Computed values

UO2F2 [R-3m]
functional: r²SCAN+rVV10+SOC
volume per atom: 15.3 Å3/atom
experiment: volume = 16.03 Å³/atom (diffraction)

Ti4TaMo3C6 [No. 1]
functional: PET-MAD-S 1.6 (machine-learned potential)
volume per atom: 11.7 Å3/atom

MnSb2 [No. 205]
functional: DFT-r2SCAN
volume per atom: 24.2 Å3/atom

Ba4La4Sb3As [Amm2]
functional: DFT-PBEsol
remark: doubtful: it relaxed to a cell whose proportions differ from the given one's by over 8%
volume per atom: 35.4 Å3/atom

Rb3K2LiBi2 [R-3m]
functional: TPSS
volume per atom: 43.1 Å3/atom

BaHg2AlGe [C2]
functional: PET-OMat-S (machine-learned potential)
volume per atom: 26.4 Å3/atom

LaAuIn [Pnma]
functional: DFT-r2SCAN
volume per atom: 25.6 Å3/atom
experiment: LaAuIn (P-62m): volume = 24.79 Å³/atom (diffraction)

CoTeI [C2/m]
functional: r²SCAN+rVV10
volume per atom: 26.0 Å3/atom

Y3RhIn2Al3 [No. 189]
functional: DFT-r2SCAN
volume per atom: 21.8 Å3/atom

Hf5Se4 [No. 87]
functional: DFT-r2SCAN
volume per atom: 21.2 Å3/atom

Au2Cu13 [No. 2]
functional: DFT-r2SCAN
volume per atom: 12.3 Å3/atom

ordered Hf2Zr0.5Ti0.5N2O3 [No. 8]
functional: DFT-r2SCAN
volume per atom: 13.5 Å3/atom